Simulation summary

PBE+U gives La3Co5GeO14 (P1) a ΔE_f of -2.26 eV per atom. PBEsol+D3 predicts that Ge2Si3O10 (C2, no. 5) has a calculated direct band gap of 4.567 eV. revPBE+D3(BJ) gives SiSn (Fmmm) (-3.6% biaxial strain in the (010) plane, other dimensions held) a calculated bandgap of 0.00 eV. PBE predicts that V4TiSi3 (I4/mcm, no. 140) has a highest spin moment of any atom of 0.000 μ_B. PBEsol gives Hf3Zr2 (R-3m, no. 166) (on the lattice of Zr2Ti3) a calculated bandgap of 0.00 eV. PBE predicts that W2MoO9 (Cmmm, no. 65) (-1.5% uniaxial strain along [001]) has a strain energy per atom of 6.302 meV per atom and a stress along the uniaxial loading direction (positive for tension) of -8.621 GPa. SevenNet-l3i5 (machine-learned potential) predicts that Sr4As2O (I4/mmm, no. 139) has a ΔE_f of -1.62 eV per atom. PBE+D3(BJ) gives 3R-MoSSe (R3m, no. 160) (at 1 GPa) a calculated bandgap of 0.58 eV. When MoSSe (P3m1) is measured, the band gap is 1.96 eV (film, 1 layer, 13 K, scanning tunnelling spectroscopy). PET-MAD-S 1.6 (machine-learned potential) gives Hg5Se4Te (I-4m2, no. 119) a volume per atom of 30.9 Å^3/atom. PBE predicts that In2YN3 (P-3m1, no. 164) (remark: doubtful) has an orientationally averaged effective hole mass (harmonic average) of 0.653 m_e. PBEsol predicts that Na2Mg2GeSe (Pmm2) has a volumetric mass density of 2.544 g/cm^3, an average nearest-neighbor distance ⟨d_NN⟩ of 2.769 Å, an a of 4.533 Å, a b of 4.659 Å, a unit cell dimension c of 7.609 Å and an average Ge-site bond length (3 nearest neighbors) of 2.549 Å. LDA gives zinc-blende CdSe (F-43m) a volume per atom of 26.9 Å^3/atom. As measured, CdSe (P63mc) has a volume of 28.05 Å³/atom (diffraction). LDA gives a two-dimensional structure of PbTe a lowest Γ-point phonon frequency excluding acoustic modes (imaginary reported as negative) of 34.60 cm-1. r2SCAN predicts that D022 Pt3V (I4/mmm, no. 139) has a volume per atom of 14.7 Å^3/atom. In the lab, it shows a volume of 14.58 Å³/atom (diffraction). rev-vdW-DF2 gives In2B3Sb5 (Fmm2, no. 42) (at 0.5 GPa) a volume per atom of 23.9 Å^3/atom. Stillinger-Weber (force field) gives Cd6SeTe5 (Cm, no. 8) (remark: without LO-TO splitting) a top zone-centre optical mode of 228 cm-1. LDA predicts that SnZrO3 (Pm-3m) (on the lattice of PbZrO3) has a calculated direct band gap of 1.697 eV. BLYP+D3(BJ) predicts that ZnTe (P6222) has a volume per atom of 25.2 Å^3/atom. In experiments on ZnTe (F-43m), the volume is 28.08 Å³/atom (diffraction). PBE gives SnSiGe2 (P-4m2, no. 115) a lowest Γ-point phonon frequency excluding acoustic modes (imaginary reported as negative) of 49.39 cm-1. r2SCAN predicts that In4CuAg (I422, no. 97) (+2% uniaxial strain along [001]) has a lowest Γ-point phonon frequency excluding acoustic modes (imaginary reported as negative) of 58.49 cm-1. PBE predicts that ZnMnF4 (Cmmm, no. 65) has a total magnetic moment per atom of 0.83 μ_B/atom. PBE+U predicts that spinel Ga2CoO4 has a total magnetic moment per atom of 0.00 μ_B/atom. r2SCAN predicts that Cd6S4SeTe (P3m1, no. 156) has a ΔE_f of -0.74 eV per atom. PBE gives GaInN2 (P3m1, no. 156) (+1.5% biaxial strain in the (10-10) plane, other dimensions held) a lowest Γ-point phonon frequency excluding acoustic modes (imaginary reported as negative) of 105.8 cm-1.